DFT results

Q: What does DFT-r2SCAN give for boron thiophosphate (BPS4) (P-42c, No. 112)?
A: The high-frequency dielectric constant ε_∞ (r2SCAN) is 4.77.

Task: estimate the DFT-r2SCAN result for bridgmanite (magnesium metasilicate) (Pnma, No. 62).
Answer: high-frequency dielectric constant ε_∞ (r2SCAN) 3.18
Measurements on MgSiO3 (Pbca) find an electronic permittivity of 2.69 (along b, 60 K, polarised infrared reflectance).

Q: What does DFT-r2SCAN give for CaGa2P2 (P63/mmc, No. 194)?
A: The high-frequency dielectric constant ε_∞ (r2SCAN) is 10.39.

Q: What does DFT-r2SCAN give for magnesium aluminium oxide (MgAl2O4) (I-42d, No. 122)?
A: The high-frequency dielectric constant ε_∞ (r2SCAN) is 2.76.
In the lab, MgAl2O4 (Fd-3m) shows an electronic permittivity of 2.77 (300 K, infrared reflectance).